DFT results

Formula	Space group	Theory	Result	expt.
Ba2Mg2P2O	I4/mmm	MACE-MPA-0 (machine-learned potential)	elastic constant C44 26.06 GPa; Poisson's ratio (Hill average) 0.225; longitudinal speed of sound in a polycrystal 4.625 km/s; transverse speed of sound in a polycrystal 2.755 km/s; elastic Debye temperature 323.0 K	-
Cs2AgBiBr6	Fm-3m	DFT (PBEsol)	elastic constant C44 7.28 GPa; Poisson's ratio (Hill average) 0.340; longitudinal speed of sound in a polycrystal 2.806 km/s; transverse speed of sound in a polycrystal 1.380 km/s; elastic Debye temperature 141.0 K	C44 = 10.1 GPa (single crystal, 293 K, Brillouin light scattering)
ordered Mg0.4Cd0.4Hg0.2Te	R3m	PET-OMAD-S (machine-learned potential)	elastic constant C44 8.96 GPa; Poisson's ratio (Hill average) 0.372; longitudinal speed of sound in a polycrystal 3.099 km/s; transverse speed of sound in a polycrystal 1.398 km/s; elastic Debye temperature 145.0 K	-
LuRhF6	R-3	PET-MAD-S 1.6+D3(BJ) (machine-learned potential)	elastic constant C44 43.27 GPa; Poisson's ratio (Hill average) 0.138; longitudinal speed of sound in a polycrystal 3.062 km/s; transverse speed of sound in a polycrystal 1.984 km/s; elastic Debye temperature 270.1 K	-
Ga7P2As4Sb	R3m	PET-OMAD-S (machine-learned potential)	elastic constant C44 32.03 GPa; Poisson's ratio (Hill average) 0.265; Vickers hardness (empirical estimate) 5.422 GPa; longitudinal speed of sound in a polycrystal 4.704 km/s; transverse speed of sound in a polycrystal 2.659 km/s; elastic Debye temperature 311.0 K	-
In4Ga3N3As4	R3m	PET-OMAD-S (machine-learned potential)	elastic constant C44 23.06 GPa; Poisson's ratio (Hill average) 0.353; Vickers hardness (empirical estimate) 3.806 GPa; longitudinal speed of sound in a polycrystal 4.315 km/s; transverse speed of sound in a polycrystal 2.057 km/s; elastic Debye temperature 253.3 K	-
CaLa2Cd3	P4/mmm	SevenNet-0 (machine-learned potential)	elastic constant C44 15.22 GPa; Poisson's ratio (Hill average) 0.378; longitudinal speed of sound in a polycrystal 2.883 km/s; transverse speed of sound in a polycrystal 1.276 km/s; elastic Debye temperature 137.9 K	-
Ca2La4Pb2ON	I4/mmm	PET-OMat-S (machine-learned potential)	elastic constant C44 43.94 GPa; Poisson's ratio (Hill average) 0.253; longitudinal speed of sound in a polycrystal 3.902 km/s; transverse speed of sound in a polycrystal 2.244 km/s; elastic Debye temperature 251.0 K	-
Ag2Zn3Al	R-3m	PET-MAD-S 1.6 (machine-learned potential)	elastic constant C44 34.69 GPa; Poisson's ratio (Hill average) 0.324; longitudinal speed of sound in a polycrystal 4.242 km/s; transverse speed of sound in a polycrystal 2.166 km/s; elastic Debye temperature 290.5 K	-
Zr2TaB6	P6/mmm	SevenNet-0 (machine-learned potential)	elastic constant C44 85.43 GPa; Poisson's ratio (Hill average) 0.342; longitudinal speed of sound in a polycrystal 7.024 km/s; transverse speed of sound in a polycrystal 3.446 km/s; elastic Debye temperature 536.7 K	-
Ca2Rh3Sb	R-3m	PET-OMAD-S (machine-learned potential)	elastic constant C44 39.84 GPa; Poisson's ratio (Hill average) 0.319; longitudinal speed of sound in a polycrystal 4.844 km/s; transverse speed of sound in a polycrystal 2.499 km/s; elastic Debye temperature 314.5 K	-
GaIn3N3As	P3m1	PET-OMAD-S (machine-learned potential)	elastic constant C44 19.33 GPa; Poisson's ratio (Hill average) 0.387; longitudinal speed of sound in a polycrystal 4.505 km/s; transverse speed of sound in a polycrystal 1.935 km/s; elastic Debye temperature 253.4 K	-
Mo2IrAl9	P312	PET-MAD-S 1.6 (machine-learned potential)	elastic constant C44 96.03 GPa; Poisson's ratio (Hill average) 0.237; longitudinal speed of sound in a polycrystal 6.386 km/s; transverse speed of sound in a polycrystal 3.751 km/s; elastic Debye temperature 502.7 K	-
TiIrRhSn	I-4m2	SevenNet-0 (machine-learned potential)	elastic constant C44 50.68 GPa; Poisson's ratio (Hill average) 0.408; longitudinal speed of sound in a polycrystal 4.355 km/s; transverse speed of sound in a polycrystal 1.719 km/s; elastic Debye temperature 230.0 K	-
CsPbAlCl6	P312	MACE-MPA-0+D3(BJ) (machine-learned potential)	elastic constant C44 7.91 GPa; Poisson's ratio (Hill average) 0.388; longitudinal speed of sound in a polycrystal 2.719 km/s; transverse speed of sound in a polycrystal 1.164 km/s; elastic Debye temperature 120.6 K	-
CsAg2RhCl6	R-3	MACE-MPA-0 (machine-learned potential)	elastic constant C44 4.54 GPa; Poisson's ratio (Hill average) 0.339; longitudinal speed of sound in a polycrystal 2.682 km/s; transverse speed of sound in a polycrystal 1.323 km/s; elastic Debye temperature 138.9 K	-
Al4BiAsSb2	R3m	DFT (PBEsol)	elastic constant C44 25.21 GPa; Poisson's ratio (Hill average) 0.277; longitudinal speed of sound in a polycrystal 4.412 km/s; transverse speed of sound in a polycrystal 2.450 km/s; elastic Debye temperature 266.9 K	-
ordered Mg0.25Hg0.25Zn0.5Se	P3m1	PET-OMat-S (machine-learned potential)	elastic constant C44 16.43 GPa; Poisson's ratio (Hill average) 0.325; longitudinal speed of sound in a polycrystal 3.711 km/s; transverse speed of sound in a polycrystal 1.891 km/s; elastic Debye temperature 212.4 K	-
ordered Cd0.5Zn0.5S0.75Se0.25	R3m	PET-OMAD-S (machine-learned potential)	elastic constant C44 19.19 GPa; Poisson's ratio (Hill average) 0.341; longitudinal speed of sound in a polycrystal 4.385 km/s; transverse speed of sound in a polycrystal 2.156 km/s; elastic Debye temperature 254.6 K	-
NaAgS	F-43m	PBEsol+D3(BJ)	elastic constant C44 27.55 GPa; Poisson's ratio (Hill average) 0.310; longitudinal speed of sound in a polycrystal 4.533 km/s; transverse speed of sound in a polycrystal 2.377 km/s; elastic Debye temperature 296.0 K	-
KMgTeI	P3m1	PET-OMAD-S (machine-learned potential)	elastic constant C44 4.78 GPa; Poisson's ratio (Hill average) 0.342; longitudinal speed of sound in a polycrystal 2.947 km/s; transverse speed of sound in a polycrystal 1.445 km/s; elastic Debye temperature 144.7 K	-
Cs2MgI4	I4/mmm	DFT (PBEsol)	elastic constant C44 1.91 GPa; highest zone-centre vibration of the computed cell 190.5 cm⁻¹; Poisson's ratio (Hill average) 0.337; longitudinal speed of sound in a polycrystal 2.169 km/s; transverse speed of sound in a polycrystal 1.075 km/s; elastic Debye temperature 101.3 K	-
ordered Ta0.5Nb0.5	Fd-3m	DFT (r2SCAN)	elastic constant C44 40.63 GPa; Poisson's ratio (Hill average) 0.386; longitudinal speed of sound in a polycrystal 4.451 km/s; transverse speed of sound in a polycrystal 1.919 km/s; elastic Debye temperature 246.1 K	Ta0.5Nb0.5 (alloy, Im-3m): Debye temperature = 239 K (calorimetric, T³ term of normal-state heat capacity)
InAlO3	P6_3/mmc	PET-OMAD-S (machine-learned potential)	elastic constant C44 111.7 GPa; Poisson's ratio (Hill average) 0.296; longitudinal speed of sound in a polycrystal 7.367 km/s; transverse speed of sound in a polycrystal 3.965 km/s; elastic Debye temperature 593.7 K	-